Calculated properties

formula; space group; system; method; average volume per atom [A^3/atom]; measured
La3FeBi; #160; -1% biaxial strain in the (0001) plane; vdW-DF3-opt1; 28.1; -
YAgSe2; #12; -; DFT (r2SCAN); 26.2; -
Ba2PdSe; #166; -; DFT (r2SCAN); 35.7; -
CsSbCl6; #148; +2.4% biaxial strain in the (0001) plane; DFT (LDA); 27.7; -
Cd4HgZnSe6; P3m1; -; Stillinger-Weber (force field); 26.8; -
IrO2; #136; -; DFT (PBEsol); 10.5; volume = 10.68 Å³/atom (diffraction)
MoPt4; #87; +1% biaxial strain in the (001) plane; hybrid DFT (HSE06); 15.1; -
AuPt; #59; -; DFT (LDA); 15.6; -